AlGa2N2P [P3m1, trigonal] (external pressure of 15 GPa) was studied in PBEsol+D3(BJ), where its calculated Eg equals 0.00 eV.
Within TM, ScSi4V2 [I4/mmm, tetragonal] (external pressure of 8 GPa) is found to have an average volume per atom of 13.0 Å^3/atom.
Within PET-OMat-S (machine-learned potential), TaMoCo4 [P-3m1] is found to have a B0 of 210 GPa.
Al2As3In2Sb [Fmm2, orthorhombic] was studied in SCAN+rVV10, where its ΔEf equals -0.35 eV per atom.
Al3BaCu6Eu2 [C2/m, monoclinic] (+3.6% (010) biaxial strain) was studied in HSE06 hybrid DFT, where its density of states within about 0.4 eV of the Fermi energy equals 0.415 states/eV per atom, its spin polarization around the Fermi energy equals -2.42 % and its max. atomic spin moment ms equals 6.987 μ_B.
Cd2ZnSe3 [P3m1] was studied in GGA-PBEsol, where its stiffness matrix element C33 equals 96.33 GPa, its stiffness matrix element C44 equals 15.40 GPa, its Poisson's ratio (Voigt–Reuss–Hill average) equals 0.352, its isotropic aggregate VP equals 3.771 km s⁻¹, its speed of sound (shear waves, polycrystal) equals 1.801 km s⁻¹ and its Debye temperature (elastic) equals 202.9 K.
Ti5WZn2 [I4/mmm, tetragonal] was studied in r²SCAN+SOC, where its ΔEf equals -0.10 eV per atom.
Within r²SCAN+D3(BJ), C2H8FN4O4P [Cc, monoclinic] is found to have an average volume per atom of 9.1 Å^3/atom. Experimentally, it has a volume of 9.40 Å³/atom (120 K, diffraction).
Se [C2221, orthorhombic] (+0.5% axial strain in the [100] direction) was studied in CAM-B3LYP, where its calculated smallest direct gap equals 4.789 eV. As measured, unstrained Se (P3221) has a smallest direct gap of 1.95 eV (at an unstated temperature).
Ag2MgMnO4 [P2/m, monoclinic] (-2.25% (001) biaxial strain) was studied in r2SCAN meta-GGA, where its magnetic moment per atom equals 0.38 μB/atom.
Within GGA-PBEsol, OsIn3 [P42/mnm] (remark: without LO-TO splitting) is found to have a maximum zone-center phonon frequency (no LO-TO splitting) of 234 cm^-1.
Ge4OSTe2 [Fmm2, orthorhombic] was studied in PET-MAD-S 1.6 (machine-learned potential), where its arithmetic mean of the Voigt and Reuss shear moduli equals 10.59 GPa, its modulus of elasticity (Hill average) equals 27.08 GPa, its Poisson's ratio (Voigt–Reuss–Hill average) equals 0.279, its isotropic aggregate VP equals 2.738 km s⁻¹, its speed of sound (shear waves, polycrystal) equals 1.517 km s⁻¹ and its Debye temperature (elastic) equals 168.2 K.
Within SevenNet-l3i5 (machine-learned potential), La3LuMg4 [P4/mmm, tetragonal] is found to have a softest optical mode frequency at q = 0 (negative if unstable) of 39.65 cm^-1.
BGa3N2Sb2 [Pm, monoclinic] was studied in r²SCAN+D3(BJ), where its unit cell dimension a equals 5.068 Å, its cell length b equals 2.841 Å, its lattice constant c equals 9.367 Å, its density ρ equals 6.068 g cm⁻³, its mean nearest-neighbor separation equals 2.019 Å and its interaxial angle β in the conventional cell equals 94.14 degrees.
Within HSE06+D3, C18H16Cl2N4Pd [P-1, triclinic] (external pressure of 1.5 GPa) is found to have an average volume per atom of 9.7 Å^3/atom. Measurements on C18H16Cl2N4Pd (P-1) at ambient pressure find a volume of 10.83 Å³/atom (293 K, diffraction).
C5TiV4 [R-3m, rhombohedral] (external pressure of 6 GPa) was studied in r2SCAN meta-GGA, where its density of states within about 0.2 eV of the Fermi energy equals 0.389 states/eV per atom.
Within SOGGA, Li2TiF6 [P42/mnm] (at 3 GPa) is found to have an average electronic part of the relative permittivity of 2.554, a n∞ (orientational average) of 1.598 and a linear birefringence (e-ray index minus o-ray index) of 0.024.
Se2V [P63mc, hexagonal] was studied in vdW-DF2, where its magnetic moment per atom equals 0.33 μB/atom.
Within GGA-PBEsol, LuPrSe3 [Cmcm, orthorhombic] is found to have a unit cell dimension a of 3.964 Å, a cell length b of 12.86 Å, a lattice constant c of 9.829 Å, a density ρ of 7.328 g cm⁻³ and a mean nearest-neighbor separation of 2.769 Å. As measured, it has a = 4.005, b = 12.996, c = 9.865 Å (193 K, diffraction, on the paper's own axes).
CaO6Pt2Sr [C2/m, monoclinic] was studied in SevenNet-0 (machine-learned potential), where its average volume per atom equals 12.3 Å^3/atom.
Within r2SCAN meta-GGA, AsCu2Mg2P [P-6m2, hexagonal] is found to have an average volume per atom of 16.2 Å^3/atom.
AlSbSe [P21/m, monoclinic] was studied in r²SCAN+D3(BJ), where its average of the 3 shortest interatomic distances from the Sb site equals 2.779 Å.
Within LDA+U, F6In2V [C2/m, monoclinic] (FM) is found to have a max. atomic spin moment ms of 1.029 μ_B.
Ag2O4PbSi [I-4, tetragonal] (external pressure of 8 GPa) was studied in GGA-PBEsol, where its calculated Eg equals 1.28 eV.